First-principles data

Q: What does TPSS give for B₅As₂Sb₃ (R3m) (remark: doubtful: it includes the strain energy of another functional's geometry)?
A: The E_f is 0.3 eV/atom.

Q: What does PBEsol give for Ga₃P₂As (Imm2)?
A: The E_f is -0.4 eV/atom.

Q: What does PET-OMAD-S (machine-learned potential) give for HgInAlTe₄ (I4̄)?
A: The E_f is -0.3 eV/atom.

Q: What does PBEsol give for Ge₂Bi₂Te₅ (Cm)?
A: The E_f is -0.1 eV/atom.
In experiments on Ge2Bi2Te5 (P-3m1), the formation enthalpy is -210 kJ/mol (powder, 298 K, EMF of concentration cells).